DFT results

crystal  space group  system  method  remark  result  experiment
SrPbTi2O6  Imm2  -  PBE+U  doubtful  direction-averaged hole mass mh (harmonic mean) 1.403 m_0  -
K2TaNbO6  Fm-3m  at 2.5 GPa  GGA-PBEsol  -  average volume per atom 13 A^3/atom  -
cubic intermetallic Ni2AuSn  Pm-3m  -  GGA-PBEsol  doubtful: it includes the strain energy of another functional's geometry  relative energy vs. Fm-3m ordering 63.65 meV per atom  -
tetragonal calcium strontium oxide CaSrO4  I422  -  r²SCAN  -  formation energy per atom -2.0 eV/atom  -
tetragonal CdCu4S8Sn2Zn  P-42m  -  PET-OMat-S (machine-learned potential)  -  formation energy per atom -0.4 eV/atom  -
tetragonal BrClLi6O2  P4/mmm  biaxially strained by -2% in the (001) plane  r²SCAN  -  conduction-band effective mass 0.44 m_0  -
alpha-Cl2Mg  R-3m  biaxially strained by +3% in the (0001) plane  PBE+D3(BJ)  -  theoretical lowest direct bandgap 5.159 eV  unstrained Cl2Mg (R-3m): band gap = 7.5 eV (estimated from Cl K X-ray emission and absorption spectra)
orthorhombic Se  Pbam  P = 1 GPa  LAK  -  electronic DOS in a window of about ±0.2 eV centered on the Fermi energy 0.432 states/eV per atom; Fermi velocity averaged over the Fermi surface 9.222 10⁵ m/s  -